First-principles data

Task: estimate the r2SCAN+rVV10 result for perovskite (CaTiO3)_8 containing 1 Ti-site Ta and 1 O-site N (most favorable arrangement found, cell and ions relaxed, space group P1, referred to pseudo-cubic axes a ≤ b ≤ c) (remark: not checked against measurements).
Answer: cell length a 3.814 Å, unit-cell dimension b 3.823 Å, c lattice parameter 3.846 Å, V per formula unit 56.05 Å³, average cation–anion–cation bond angle between linked octahedra 153.7 degrees and largest absolute difference between a cell angle and 90° 1.0 degrees

Task: estimate the r2SCAN meta-GGA result for SrPd2Si2 (I4/mmm, No. 139).
Answer: a-axis length 4.308 Å and c lattice constant 9.969 Å
In experiments on it, a = 4.31 Å.

Q: What does DFT-LDA give for rutile TiO2 with 2 Y_Ti and 1 V_O per 8-f.u. cell (lowest-energy configuration found, (001) film under +2% biaxial strain, space group Imm2, ideal rutile axes with a ≤ b) (remark: not checked against measurements)?
A: The cell length a is 4.798 Å, the unit-cell dimension b is 4.798 Å, the c lattice parameter is 3.064 Å, the V per formula unit is 35.08 Å³ and the largest absolute difference between a cell angle and 90° is 5.9 degrees.

Task: estimate the r2SCAN+rVV10 result for zinc blende Zn0.67Mg0.33O with Sn on 2.08% of the cation sites and compensating vacancies on 2.08% of the cation sites (stress-free, one quasi-random Zn30Mg16SnO48 cell) (remark: not checked against measurements).
Answer: a-axis lattice parameter 4.554 Å

Q: What does DFT-LDA give for polar orthorhombic (Pca21) ZrO2 with La on 6.25% of the cation sites and compensating vacancies on 1.56% of the O sites ((001) film at +1% biaxial strain, one quasi-random Zr30La2O63 cell) (remark: not checked against measurements)?
A: The a-axis lattice parameter is 5.291 Å, the cell length b is 5.092 Å and the c-axis lattice constant is 5.041 Å.

Q: What does r2SCAN+rVV10 give for beryllium-substituted bulk Al0.75Sc0.25N in the graphite-like hexagonal phase (sheets held planar, 12.5% of cations substituted, compensated by removing 4.17% of the nitrogen) (relaxed lattice parameters and positions (zero stress), one Al30Sc12Be6N46 SQS, no configurational averaging) (remark: not checked against measurements)?
A: The a-axis lattice parameter is 3.371 Å and the c-axis lattice constant is 4.218 Å.

Q: What does DFT (PBEsol) give for beta1-trinickel silicide?
A: The a-axis length is 3.4611 Å.
Experiment gives it a = 3.504 Å.

Task: estimate the DFT (PBEsol) result for polar orthorhombic (Pca21) Hf0.5Zr0.5O2 with Sc on 6.25% of the cation sites and compensating vacancies on 1.56% of the O sites ((111) film, equibiaxial strain -1%, one SQS realization, cell contents Hf15Zr15Sc2O63) (remark: not checked against measurements).
Answer: a-axis lattice parameter 5.206 Å, cell length b 5.013 Å and c-axis lattice constant 5.060 Å

Task: estimate the r2SCAN+rVV10 result for Zn-doped wurtzite BeO with Zn on 50% of cation sites (relaxed lattice parameters and positions (zero stress), one Be24Zn24O48 SQS, no configurational averaging) (remark: not checked against measurements).
Answer: a-axis lattice parameter 2.966 Å and c-axis lattice constant 4.757 Å

Task: estimate the r2SCAN+rVV10 result for rock salt Al0.83Sc0.17N with Y on 16.7% of the cation sites (stress-free, one quasi-random Al32Sc8Y8N48 cell) (remark: not checked against measurements).
Answer: a-axis lattice parameter 4.307 Å

Q: What does DFT (PBEsol) give for Pca2_1 ZrO2:(Y,Ti) with 6.25% Y and 3.12% Ti on the cation sublattice and 1.56% charge-compensating V_O on the O sublattice (relaxed lattice parameters and positions (zero stress), one Zr29Y2TiO63 SQS, no configurational averaging) (remark: not checked against measurements)?
A: The a-axis lattice parameter is 5.251 Å, the cell length b is 5.070 Å and the c-axis lattice constant is 5.094 Å.

Task: estimate the DFT (PBEsol) result for Lu-doped wurtzite Al0.75Sc0.25N with Lu on 2.08% of cation sites (relaxed lattice parameters and positions (zero stress), one Al35Sc12LuN48 SQS, no configurational averaging) (remark: not checked against measurements).
Answer: a-axis lattice parameter 3.237 Å and c-axis lattice constant 5.003 Å

Task: estimate the HSE06 hybrid DFT result for wurtzite GaN with 25% Mg and 25% Ti on the cation sublattice (relaxed lattice parameters and positions (zero stress), one Ga24Mg12Ti12N48 SQS, no configurational averaging) (remark: not checked against measurements).
Answer: a-axis lattice parameter 3.261 Å and c-axis lattice constant 5.168 Å

Q: What does r2SCAN+rVV10 give for wurtzite GaN with In on 8.33% of the cation sites ((0001) film at +1% biaxial strain, one quasi-random Ga44In4N48 cell) (remark: not checked against measurements)?
A: The a-axis lattice parameter is 3.239 Å and the c-axis lattice constant is 5.190 Å.

Task: estimate the HSE06 hybrid DFT result for wurtzite Al0.75Sc0.25N with Zn on 18.8% of the cation sites and compensating vacancies on 6.25% of the N sites (stress-free, one quasi-random Al27Sc12Zn9N45 cell) (remark: not checked against measurements).
Answer: a-axis lattice parameter 3.276 Å and c-axis lattice constant 5.068 Å

Task: estimate the r2SCAN+rVV10 result for B4-type AlN with 25% of its cation sites occupied by La, columnar dopant ordering along the c axis (relaxed lattice, Al36La12N48 simulation cell) (remark: not checked against measurements).
Answer: a-axis lattice parameter 3.307 Å and c-axis lattice constant 5.273 Å

Q: What does r2SCAN+rVV10 give for zinc blende GaN with Mg on 2.08% of the cation sites and O on 2.08% of the anion sites (stress-free, one quasi-random Ga47MgN47O cell) (remark: not checked against measurements)?
A: The a-axis lattice parameter is 4.493 Å.

Q: What does DFT-LDA give for wurtzite-type Al0.75Sc0.25N containing Ge at 6.25% of cation sites and charge-balancing cation vacancies at 2.08% of cation sites (relaxed lattice parameters and positions (zero stress), one Al32Sc12Ge3N48 SQS, no configurational averaging) (remark: not checked against measurements)?
A: The a-axis lattice parameter is 3.205 Å and the c-axis lattice constant is 4.963 Å.

Task: estimate the r2SCAN meta-GGA result for La2RhSi3 (P6/mmm, No. 191).
Answer: a-axis length 8.294 Å and c lattice constant 4.370 Å

Q: What does r2SCAN meta-GGA give for Ru3Al2B2 (Cmmm) (axes c < a < b)?
A: The a-axis length is 3.023 Å, the unit cell dimension b is 17.646 Å and the c lattice constant is 2.920 Å.

Q: What does DFT (PBEsol) give for ZrBr (zirconium monobromide) (R-3m, No. 166) (remark: without dispersion, so weakly bound layers or chains may lie too far apart)?
A: The a-axis length of the hexagonal cell is 3.476 Å and the c_hex is 28.924 Å.

Q: What does r2SCAN meta-GGA give for NaCl-type AlN with 12.5% Ca and 12.5% Zr substitution on the cation sublattice (relaxed lattice parameters and positions (zero stress), one Al36Ca6Zr6N48 SQS, no configurational averaging) (remark: not checked against measurements)?
A: The a-axis lattice parameter is 4.259 Å.

Q: What does DFT-LDA give for a rutile cell of 8 TiO2 formula units with substitution of 1 Ba for Ti and 2 F for O (stress-free Imm2 phase, lowest-energy configuration sampled, parent rutile axes ordered a ≤ b) (remark: not checked against measurements; the rutile cell is partly reconstructed)?
A: The cell length a is 5.018 Å, the unit-cell dimension b is 5.018 Å, the c lattice parameter is 2.946 Å, the V per formula unit is 36.22 Å³ and the largest absolute difference between a cell angle and 90° is 12.5 degrees.

Q: What does DFT-LDA give for the layered Ruddlesden-Popper perovskite Sr4Ti3O10 ((001) film at +0.5% biaxial strain, space group Cmce, the ideal Ruddlesden-Popper cell's axes a ≤ b) (remark: not checked against measurements; its symmetry isn't settled)?
A: The cell length a is 3.868 Å, the unit-cell dimension b is 3.868 Å, the c lattice parameter is 27.675 Å, the V per formula unit is 207.06 Å³ and the average cation–anion–cation bond angle between linked octahedra is 176.6 degrees.

Q: What does r2SCAN meta-GGA give for AlTi4N3 MAX phase?
A: The a-axis length is 2.980 Å and the c lattice constant is 23.406 Å.
In experiments on it, a = 2.99, c = 23.37 Å.

Task: estimate the r2SCAN+rVV10 result for layered hexagonal AlN (constrained planar) with 8.33% of the cations replaced by In in complete columns along the c axis (relaxed lattice, Al44In4N48 simulation cell) (remark: not checked against measurements).
Answer: a-axis lattice parameter 3.321 Å and c-axis lattice constant 4.242 Å

Q: What does DFT (PBEsol) give for SrTiO3 (perovskite, 8 f.u.) with 1 Sc-for-Ti and 1 Ta-for-Ti substitutions (most favorable arrangement found, cell and ions relaxed, space group P1, referred to pseudo-cubic axes a ≤ b ≤ c) (remark: not checked against measurements; functionals give different space groups)?
A: The cell length a is 3.923 Å, the unit-cell dimension b is 3.924 Å, the c lattice parameter is 3.929 Å, the V per formula unit is 60.50 Å³, the average cation–anion–cation bond angle between linked octahedra is 167.5 degrees and the largest absolute difference between a cell angle and 90° is 0.2 degrees.

Task: estimate the HSE06 hybrid DFT result for Pca2_1 Hf0.5Zr0.5O2:(Gd,Ge) with 12.5% Gd and 6.25% Ge on the cation sublattice and 3.12% charge-compensating V_O on the O sublattice (relaxed lattice parameters and positions (zero stress), one Hf13Zr13Gd4Ge2O62 SQS, no configurational averaging) (remark: not checked against measurements).
Answer: a-axis lattice parameter 5.258 Å, cell length b 5.110 Å and c-axis lattice constant 5.129 Å

Q: What does r2SCAN+rVV10 give for Al0.75Sc0.25N in the zinc blende structure with magnesium occupying 4.17% of the cation sites and oxygen 4.17% of the anion sites (relaxed lattice parameters and positions (zero stress), one Al34Sc12Mg2N46O2 SQS, no configurational averaging) (remark: not checked against measurements)?
A: The a-axis lattice parameter is 4.499 Å.

Task: estimate the DFT (PBEsol) result for wurtzite AlN with 16.7% Ca and 16.7% Zr on the cation sublattice ((0001) film, equibiaxial strain -1%, one SQS realization, cell contents Al32Ca8Zr8N48) (remark: not checked against measurements).
Answer: a-axis lattice parameter 3.277 Å and c-axis lattice constant 5.194 Å

Task: estimate the RPBE result for CaF2-type platinum dialuminide.
Answer: a-axis length 5.9806 Å
As measured, it has a = 5.91 Å (fluorite, 298 K).

Q: What does DFT-LDA give for layered hexagonal (held flat) AlN with Sc on 25% of the cation sites (clamped to the wurtzite phase's (0001) plane at +3% biaxial strain, one quasi-random Al36Sc12N48 cell) (remark: not checked against measurements)?
A: The a-axis lattice parameter is 3.299 Å and the c-axis lattice constant is 4.280 Å.